| crystal | symmetry | theory | remark | theoretical band gap [eV] | measured |
|---|---|---|---|---|---|
| TiZnCsOF₅ | Imma | HSE06 | - | 4.96 | - |
| Ag2GeTe2Se | Cc | HSE06 | - | 1.14 | - |
| SrO₂ | Immm | DD-r2SCANH with spin-orbit coupling | - | 6.21 | - |
| PdAg2S | Cmcm | HSE06 | - | 0.00 | - |
| Li2Ba3Pb5 | P4/mbm | r2SCAN | - | 0.00 | - |
| In₃BiTe₂ | P3m1 | r2SCAN+rVV10 | without spin-orbit coupling | 0.00 | - |
| In₂Sc₄O₉ | P3̄c1 | HSE06 | - | 5.36 | - |
| PtNdI | P3̄m1 | HSE06 | 4f levels left out | 1.22 | - |
| Te2O5 | P21 | HSE06 | - | 3.29 | - |
| Cd₄MgTe₅ | I4̄m2 | HSE06 | - | 1.85 | - |
| Ti₇MgLa₁₀O₃₀ | P3 | HSE06 | - | 4.05 | - |
| InZnON | P3m1 | evGW0 | - | 1.08 | - |
| behoite (BeO₂H₂) | - | HSE06 | - | 7.49 | - |
| GeSeS | P2₁/c | HSE06 | - | 2.86 | - |
| zinc-blende ZnS | F-43m | DD-RSH-CAM with spin-orbit coupling | - | 4.10 | band gap 3.8 eV (zincblende, direct) |
| PdNdI | P3̄m1 | HSE06 | 4f levels left out | 0.83 | - |
| Al₂Zn₃Ba | Cmcm | r2SCAN+rVV10 | - | 0.00 | - |
| SnTi₃O₈ | Cmmm | HSE06 | - | 3.36 | - |
| Al₄Zn | R3̄m | r2SCAN | - | 0.00 | - |
| SnBaS₂ | P2₁/c | HSE06 | - | 2.33 | band gap 2.4 eV (monoclinic) |
| Cd₄HgTe₅ | R3m | HSE06+D3 | - | 1.13 | Cd4HgTe5 (alloy, F-43m): band gap 1.05 eV (300 K, optical transmission) |
| Mo₄Tm₄O₁₁ | Pbam | r2SCANh | 4f levels left out | 0.77 | - |
| GePN₃ | Cc | HSE06 | - | 5.30 | - |
| SnSiO₃ | R3̄ | HSE06+D3 | - | 2.01 | - |